PET-OMAD-S (machine-learned potential) predicts that Al1 C4 Hf1 Ti2 (Pmmm) has a shear modulus (Hill average) of 110.1 GPa, a Young's modulus (Hill average) of 282.6 GPa, a Poisson's ratio (Hill average) of 0.283, a longitudinal speed of sound in a polycrystal of 7.275 km/s, a transverse speed of sound in a polycrystal of 4.002 km/s and an elastic Debye temperature of 605.7 K.
HSEsol predicts that Ag1 Sn2 (Fm-3m) (+0.8% biaxial strain in the (111) plane) has a lowest optical phonon at the zone centre (negative if imaginary) of 90.69 cm⁻¹.
DFT-r2SCAN gives Ag2 Al1 Cu1 (Imm2) a formation energy of 0.0 eV/atom.
PET-MAD-S 1.6 (machine-learned potential) predicts that ordered InAs0.75Sb0.25 (R3m) (remark: without LO-TO splitting) has a highest zone-center phonon frequency of 220 cm-1.
optB88-vdW predicts that Pb1 Te4 Zn3 (P-43m) (remark: doubtful: the pseudopotential, basis or grid may have caused an error) has a lowest optical phonon at the zone centre (negative if imaginary) of -63.47 cm⁻¹.
DFT-HSE06 gives Ni1 Ru2 W1 (I4/mmm) a density of states within about 0.2 eV of the Fermi level of 0.770 states/eV per atom and a mean Fermi velocity of 5.037 10⁵ m/s.
vdW-DF-cx predicts that Au2 Sb1 Sn1 (R3m) has a density of states within about 0.2 eV of the Fermi level of 0.445 states/eV per atom and a mean Fermi velocity of 9.641 10⁵ m/s.
mTASK gives As1 Au1 Sr2 (R3m) a mean electron effective mass of 0.51 m_e.
DFT (LDA) gives CoSi2 (I4/mcm) a density of states within about 0.2 eV of the Fermi level of 0.342 states/eV per atom.
DFT-PBEsol gives ordered Cs0.5Rb0.5Se (Pmc21) a volume of 34 Å³/atom.
DFT-r2SCAN predicts that MnFe2Co3 (P4/mmm) (+2.4% biaxial strain in the (110) plane, other dimensions held) has a lowest optical phonon at the zone centre (negative if imaginary) of 141.1 cm⁻¹.
B3LYP gives As1 Ba2 I1 Se2 Sr2 (P2/m) a bulk modulus of 32 GPa.
DFT-PBEsol predicts that Al1 In5 Ir4 Ni2 (I4/mmm) has a formation energy of -0.2 eV/atom.
DFT-r2SCAN gives Al1 O6 Sr2 Ta1 (R-3) (on the lattice of Ca2AlTaO6) a static dielectric constant of 18. As measured, unstrained Sr(Al0.5Ta0.5)O3 (alloy, perovskite, Fm-3m) has a static permittivity of 12 (ceramic, microwave frequency).
DD-r²SCANH predicts that Li3TaSe2Te2 (Cmm2) (-0.75% uniaxial strain along [010]) has a calculated smallest direct gap of 4.100 eV.
DFT-PBEsol gives ordered Zr2Si0.75Ge0.25 (P422) a lowest optical phonon at the zone centre (negative if imaginary) of 132.8 cm⁻¹.
DFT-PBEsol predicts that Ag3 Sc2 (I4/mmm) (at 10 GPa) has a lowest optical phonon at the zone centre (negative if imaginary) of 107.4 cm⁻¹.
PET-OMat-S+D3(BJ) (machine-learned potential) gives KBiS2 (R3m) a volume of 27 Å³/atom. When KBiS2 (R-3m) is measured, the volume is 27.18 Å³/atom (293 K, diffraction).
DFT (LDA) gives TaPt2 (Cmcm) a formation energy of -0.8 eV/atom.
SCAN gives Bi1 Cs1 Na2 (Fm-3m) a calculated smallest direct gap of 0.432 eV.
DFT-r2SCAN predicts that F6 Ga1 Tl1 (R-3) has a calculated smallest direct gap of 3.720 eV.
DFT-PBEsol gives Ca2 S3 Sr1 (P-3m1) a mean electron effective mass of 0.40 m_e.
AM05 predicts that Pd9 Ta1 V2 (P-3m1) (remark: doubtful: it includes the strain energy of another functional's geometry) has an energy of mixing from VPd3 and TaPd3 in the Pm-3m structure of -49.86 meV/atom.
DFT-PBEsol gives Ag1 Pd2 Sn1 (Fm-3m) a density of states within about 0.2 eV of the Fermi level of 0.381 states/eV per atom, a mean Fermi velocity of 9.418 10⁵ m/s, a shear modulus (Hill average) of 24.39 GPa, a Young's modulus (Hill average) of 69.54 GPa, an elastic constant C11 of 158.4 GPa and an elastic constant C12 of 154.4 GPa.
DFT (LDA) gives wurtzite GaAs (+6.75% shear strain between [0001] and [11-20]) (remark: without LO-TO splitting) a highest zone-center phonon frequency of 276 cm-1. As measured, GaAs (P63mc) has a highest zone-centre phonon of 267 cm⁻¹ (nanostructure, Raman scattering at room temperature).
r²SCAN+SOC gives La1 Zr3 (P-6m2) a volume of 26 Å³/atom.
MS2 gives LuCu2 (Fd-3m) (on the lattice of LuIr2) a calculated band gap of 0.0 eV. Experiment gives unstrained LuCu2 (Imma) a band gap of 0 eV (a metal, no gap).
DFT-HSE06 gives Al1 As3 B2 Ga1 P1 (Pm) a mean distance from P to its nearest neighbour of 1.976 Å and a mean distance from As to its nearest neighbour of 2.147 Å.
DFT-PBEsol gives B1 Cu2 In2 (Immm) a volume of 15 Å³/atom.
DFT-PBEsol predicts that O2 Zr1 (Pca21) (-0.5% biaxial strain in the (010) plane) has a static dielectric constant of 26. Experimentally, unstrained O2 Zr1 (phase not stated) has a static permittivity of 25 (approximate value).
DFT (LDA) predicts that ordered Sn0.25Ge0.125Si0.625 (P3m1) has a volume of 23 Å³/atom.
DD-r²SCANH predicts that wurtzite CdS (P63mc) has a calculated smallest direct gap of 2.551 eV. Measurements on it find a band gap of 2.4 eV (greenockite).